First-principles data

Q: What does r2SCAN+rVV10 give for In2Se3 (space group Cc)?
A: The volume per atom is 29.1 Å³/atom.
In experiments on In2Se3 (R-3m), the volume is 27.85 Å³/atom (diffraction).

Task: estimate the r2SCAN result for SrPdF$_6$ (space group R$\bar{3}$).
Answer: volume per atom 15.2 Å³/atom